La5Sb3 (P63/mcm): calculated and measured properties

Formation energy. Experiment gives -853.7 kJ/mol, or -1.106 eV/atom (formation enthalpy, 300 K, direct-reaction isoperibol calorimetry). Calculations give -1.187 eV/atom with r2SCAN+rVV10, -0.982 eV/atom with SevenNet-0 (machine-learned potential), -0.967 eV/atom with PET-OMAD-S (machine-learned potential), -1.024 eV/atom with DFT-PBEsol, -1.024 eV/atom with SevenNet-l3i5 (machine-learned potential), -1.127 eV/atom with PET-MAD-S 1.6 (machine-learned potential), -1.038 eV/atom with revTPSS, -1.038 eV/atom with PBE+D3(BJ), -1.181 eV/atom with DFT-r2SCAN and -1.009 eV/atom with DFT-PBE.

Lattice constant c. Experiment gives 6.62 Å (D8_8). Calculations give 6.685 Å with DFT-r2SCAN, 6.537 Å with DFT-PBEsol and 6.673 Å with DFT-PBE.

Lattice constant a. In the lab it is 9.42 Å (D8_8). Calculations give 9.563 Å with DFT-PBE, 9.446 Å with DFT-PBEsol and 9.581 Å with DFT-r2SCAN.